Simulation summary

Crystal; Space group; System; Functional; Remark; Result; experiment
FeCo4PtNi6; Immm; -; DFT (PBEsol); -; "D(E) averaged from about 0.4 eV below to about 0.4 eV above EF 1.139 states/eV per atom; near-EF spin polarization -63.93 %; largest local magnetic moment (spin contribution) 2.734 Bohr magnetons; E_mix (ref. FePt5Ni6 and FeCo5Ni6, both Immm) 6.037 meV/atom"; -
Ru2IrO6; -; (0001)-oriented slab, roughly 8 Å in thickness, a {111} face of the cubic parent, outermost oxygen substituted with selenium; PBEsol+SOC; -; magnetic moment per atom 0.3 μ_B/atom; -
hexagonal close-packed aluminium(10-11) surface; -; 19.6 Å thick; BLYP; -; work function 3.4 eV; Al (fcc, Fm-3m): work function 4.08 eV
Mg6In2N(111) surface; Fm-3m; 5.1 Å thick; HSEsol; doubtful; work function 4.0 eV; -
InCuHfSe3; Cmcm; Pb substituting for In, 1/6 substitution; DFT (PBEsol); doubtful: the moment doesn't fit the electron count, so bands are partly filled on this k-mesh; "net magnetic moment of the simulation cell (spin only) 0.636 Bohr magnetons; largest local magnetic moment (spin contribution) 0.053 Bohr magnetons"; -
C40 tungsten silicide; -; Ce substituting for W, 1/9 substitution; mBEEF; doubtful: it includes the strain energy of another functional's geometry; substitution energy 2.8 eV; -
Co2NiAl5; R-3m; Cu substituting for Co, 25% Cu doping; vdW-DF-cx; -; "D(E) averaged from about 0.4 eV below to about 0.4 eV above EF 0.775 states/eV per atom; near-EF spin polarization -43.46 %; net magnetic moment of the simulation cell (spin only) 4.848 Bohr magnetons; largest local magnetic moment (spin contribution) 1.295 Bohr magnetons"; -
WMo5Ir4Pt2; Pmm2; neutral Pt-on-Mo antisite defect (site 3 of 5), supercell of 48 atoms; r2SCAN+SOC; -; D(E) averaged from about 0.4 eV below to about 0.4 eV above EF 0.592 states/eV per atom; -
CsRb3Zn2Sn2; Pm; Li substituting for Zn, 1/8 substitution; vdW-DF2; doubtful: the moment doesn't fit the electron count, so bands are partly filled on this k-mesh; "net magnetic moment of the simulation cell (spin only) 0.655 Bohr magnetons; largest local magnetic moment (spin contribution) 0.086 Bohr magnetons"; -
Nb2MnSi2; P4/mbm; -; DFT (PBEsol); not the ground state; "D(E) averaged from about 0.2 eV below to about 0.2 eV above EF 0.558 states/eV per atom; near-EF spin polarization -27.74 %; Voigt–Reuss–Hill shear modulus 117.2 GPa; modulus of elasticity (Hill average) 291.9 GPa; elastic tensor component C11 309.7 GPa; elastic tensor component C12 88.45 GPa"; -
Ta3W2Ru(101) surface; P4/mmm; 12.1 Å thick; optB88-vdW; doubtful: it includes the strain energy of another functional's geometry; surface energy γ 3.4 J/m2; -
copper(I) tetracyanoborate; P-43m; Te substituting for Cu, 1/4 substitution; PET-OMat-S+D3(BJ) (machine-learned potential); -; substitution energy 3.2 eV; -
LaCr2Si2C; P4/mmm; neutral O interstitial, 24-atom cell; DFT (r2SCAN); -; displacement d_max of the most displaced host atom 0.148 angstrom; -
Sr2Si; Pnma; -; HSE06@PBE; -; calculated smallest valence-to-conduction band gap at the same k-point 0.807 eV; -
chromium gallium carbide MAX phase; -; -; DFT (r2SCAN); -; D(E) averaged from about 0.4 eV below to about 0.4 eV above EF 0.795 states/eV per atom; -
PtAu4Ag; Cmc21; -; DFT (PBEsol); -; V/N 17 Å^3/atom; -
BaBi2As; C2/m; -; MACE-MPA-0 (machine-learned potential); -; "Voigt–Reuss–Hill shear modulus 9.54 GPa; modulus of elasticity (Hill average) 25.80 GPa; maximum zone-centre phonon frequency ω_max of the modelled cell 197.0 cm^-1; E_mix (ref. BaAs3 and BaBi3, both C2/m) 70.25 meV/atom; Poisson's ratio (Hill) 0.352; aggregate compressional wave velocity VP 2.381 km/s"; -
Cu6InSi; Pmm2; neutral missing In atom, 32-atom simulation cell, with respect to the elemental phases; hybrid DFT (HSE06); doubtful: it includes the strain energy of another functional's geometry; ΔEf 1.2 eV; -
Pd3Au4Cu(010) surface; C2/m; 6.0 Å thick; DFT-LDA; doubtful; D(E) averaged from about 0.2 eV below to about 0.2 eV above EF 0.779 states/eV per atom; -
Pt2Ni5; C2/m; (100) surface, 11.9 Å film; DFT (PBEsol); -; surface energy γ 2.7 J/m2; -
α-HGaO2; Pnma; (010) surface, 4.5 Å film; HSE12; -; electron affinity χ 4.9 eV; -
Fe2Pt2PdNi; Cm; -; hybrid DFT (HSE06); -; "D(E) averaged from about 0.2 eV below to about 0.2 eV above EF 0.270 states/eV per atom; near-EF spin polarization -32.09 %; largest local magnetic moment (spin contribution) 3.639 Bohr magnetons"; -
Ag8Sn3; C2/m; (100) surface, 13.6 Å film; HISS; -; calculated bandgap energy 0.0 eV; -
SrBiAs; Cmcm; -; SG4; -; calculated bandgap energy 0.0 eV; -
TiNi8; I4/mmm; -; DFT (PBEsol); -; "isotropic aggregate VS 3.330 km/s; ΘD (elastic) 502.2 K"; -
iron(II) diphosphate; C2/m; -; DFT (PBEsol); -; V/N 11 Å^3/atom; Fe2P2O7 (P21/c): volume 10.37 Å³/atom (296 K, diffraction)
NiGaO3(001) surface; R-3; 8.8 Å thick; HSE03; -; largest local magnetic moment (spin contribution) 1.708 Bohr magnetons; -
Zr6FeSb2; P-62m; -; PBEsol+DMFT; -; "largest long-lived d-shell local moment in the paramagnetic state 0.419 Bohr magnetons; maximum instantaneous local moment of a d shell 1.822 Bohr magnetons"; -
Mg5CdS6(010) surface; C2/m; 11.1 Å thick; DFT (r2SCAN); -; ionization potential 5.2 eV; -
ScInN2; P-4m2; neutral missing Sc atom, supercell of 32 atoms; OFR2; -; "calculated max. energy gap near EF 0.483 eV; calculated gap between the highest occupied and lowest unoccupied levels 0.483 eV"; -
Zr2RuSi2; Immm; -; DFT (PBEsol); -; D(E) averaged from about 0.4 eV below to about 0.4 eV above EF 0.594 states/eV per atom; -
Rb2CuTaS4(100) surface; Fddd; 5.5 Å thick; DFT (r2SCAN); -; electron affinity χ 3.5 eV; -